DFT results

When PtHf2N2Br4 (C2/m) is calculated with HSE06, the calculated least direct gap is 2.77 eV.
We ran HSE06, of the electrons alone, at long wavelengths on PON (Pna21) and found that its birefringence is 0.185 and its refractive index is 1.712.
When CrSBr (Pmmn) is calculated with HSE06, the calculated band gap is 1.78 eV. Measurements on it find a band gap of 1.54 eV (FeOCl-type layered, scanning tunnelling spectroscopy).
When CoAl2 (Fm-3m) is calculated with PBEsol, the calculated band gap is 0.00 eV.
We ran PBEsol on tetragonal AcAl2Si2 (I4/mmm, #139) (wavelength: 555, thickness: 10) and found that its yellowness b* is 4, its chroma C* is 4, its share of sunlight that a flat surface absorbs is 31 %, its transmittance of daylight through a film 10 nm thick is 14 %, its width of the hyperbolic range of photon energy is 0.00 eV and its contrast of the reflectance between polarisations at 555 nm is 11 points.
When hexagonal RbNi3Se4 (P6/mmm, #191) is calculated with r2SCAN, for the best-conducting or the mean polarisation, the energy of the lowest plasmon for the best-conducting or the mean polarisation is 0.75 eV.
We ran anisotropic Eliashberg theory in PBEsol on rhombohedral LiNb2Se4 (R-3m, #166) and found that its superconducting temperature by anisotropic Eliashberg theory is 2.8 K.
We ran PBEsol, harmonic on defect chalcopyrite cadmium indium telluride and found that its lowest optical phonon at Γ (negative if imaginary) by PBEsol is 45 cm⁻¹, its highest phonon at Γ without the LO shift by PBEsol is 174 cm⁻¹, its lowest phonon among the waves that double the cell (negative if imaginary) by PBEsol is 25 cm⁻¹, its most imaginary phonon (negative, or 0 if there is none) by PBEsol is 0 cm⁻¹, its top of the phonon spectrum by PBEsol is 180 cm⁻¹ and its mean phonon frequency by PBEsol is 102 cm⁻¹. Experimentally, CdIn2Te4 (I-42m) has a highest zone-centre phonon of 169 cm⁻¹ (infrared reflectivity).
When tetragonal KHBr2 (P4/mbm, #127) is calculated with r2SCAN+rVV10, the density is 3.05 g/cm³, the energy above competing phases is 13 meV/atom and the cohesive energy is 2.69 eV/atom.
When monoclinic Cd(NH3)2Br2 (C2/m, #12) is calculated with r2SCAN+D4, the formation energy is -0.63 eV/atom. Experimentally, Cd(NH3)2Br2 (phase not stated) has a formation enthalpy of -131.5 kcal/mol (298 K).
When cubic BaGe2S5 (Fd-3m, #227) is calculated with r2SCAN+rVV10, the net magnetic moment is 0.00 μB/atom.
When KZnInTe3 (Cc) is calculated with r2SCAN, the volume is 38.0 Å³/atom.
We ran r2SCAN on rhombohedral Li2Cd2Al (R-3m, #166) and found that its density is 4.95 g/cm³, its energy above competing phases is 26 meV/atom, its cohesive energy is 1.97 eV/atom and its states at Fermi level is 0.19 per eV per atom.
We ran HSE06, of the electrons alone, at long wavelengths on orthorhombic niobium(V) oxide (Pbam, #55) and found that its birefringence is 0.388 and its refractive index is 2.371. Experiment gives Nb2O5 (B, C2/c) a refractive index of 2.64 (at 632.8 nm).
When Ti2Al6SiC (R-3m) is calculated with r2SCAN, for the best-conducting or the mean polarisation, the energy of the lowest plasmon for the best-conducting or the mean polarisation is 16.61 eV.
When triclinic ZnC2N3 (P-1, #2) is calculated with r2SCAN+rVV10, the lowest optical vibration is 46 cm⁻¹, the highest vibration at Γ, with the longitudinal shift is 2357 cm⁻¹ and the total width of the hyperbolic ranges is 277 cm⁻¹.
We ran r2SCAN on LiPtH (R-3m) and found that its formation energy is -0.47 eV/atom.
We ran HSE06 on monoclinic Ba3Al2Te6 (C2/c, #15) and found that its calculated band gap is 2.49 eV.
We ran r2SCAN+D4 on rhombohedral IrTe6I3 (R-3c, #167) and found that its net magnetic moment is 0.00 μB/atom.
We ran r2SCAN with independent particles and G0W0's gap, at long wavelengths on trigonal CaY2GeCl4 (P-3m1, #164) (gap: G0W0, wavelength: 1064, thickness: 500) and found that its long-wave refractive index by independent particles is 2.58 and its long-wave birefringence by independent particles is 0.545.
We ran r2SCAN on Li2W4O13 (C2) and found that its volume is 12.8 Å³/atom.
When LiTlCl4 (I-4) is calculated with r2SCAN+rVV10, the net magnetic moment is 0.00 μB/atom.
We ran HSE06 on Cu6SnWSe8 (F-43m) and found that its calculated band gap is 1.06 eV.
When monoclinic ScRh4Ir (C2/m, #12) is calculated with r2SCAN, the calculated band gap is 0.00 eV.
We ran HSE06 on monoclinic CaAsS3 (P21/c, #14) and found that its calculated least direct gap is 3.32 eV.
When monoclinic Ca5Pd2 (C2/c, #15) is calculated with r2SCAN, the net magnetic moment is 0.00 μB/atom.
When dolomite-type SrSn(BO3)2 (R-3) is calculated with r2SCAN+rVV10, the density is 4.56 g/cm³, the energy above competing phases is -5 meV/atom and the cohesive energy is 6.19 eV/atom.
When triclinic NbS2F2 (P-1, #2) (temperature: 300) is calculated with Boltzmann equation in r2SCAN+rVV10, the mean lattice thermal conductivity at 300 K by the Boltzmann equation in r2SCAN is 13.63 W/(m K), the lattice thermal conductivity in its worst direction at 300 K by the Boltzmann equation in r2SCAN is 2.17 W/(m K), the ratio of the lattice thermal conductivity in r2SCAN with dispersion forces at 300 K in the best direction to that in the worst is 10.9, the mean width of the phonons, as a share of their frequency, in r2SCAN with dispersion forces at 300 K is 1.1 % and the share of the lattice thermal conductivity that is tunnelling between modes at 300 K by the Boltzmann equation in r2SCAN is 1 %.
We ran LDA on LiAlS2 (I-42d) and found that its depth of absorption at 30.4 nm by TDDFT is 421.0 nm, its depth of absorption at 58.4 nm by TDDFT is 26.7 nm, its reflectance at 30.4 nm by TDDFT is 0.15 %, its reflectance at 58.4 nm by TDDFT is 5.8 % and its depth of absorption at 30.4 nm over that at 58.4 nm is 15.8.
When orthorhombic LaThBeSi3 (Imm2, #44) is calculated with phonons alone in r2SCAN, at 300 K, the mean free path of electrons at 300 K in r2SCAN is 11.8 nm.
When 1T-TaS2 (P-3m1) is calculated with optB86b-vdW, the net magnetic moment is 0.00 μB/atom.
We ran r2SCAN on orthorhombic Pb2YPdO6 (Cmmm, #65) and found that its least plasma energy over polarisations is 1.14 eV, its share of sunlight that a flat surface absorbs is 74 % and its transmittance of daylight through a film 200 nm thick is 1 %.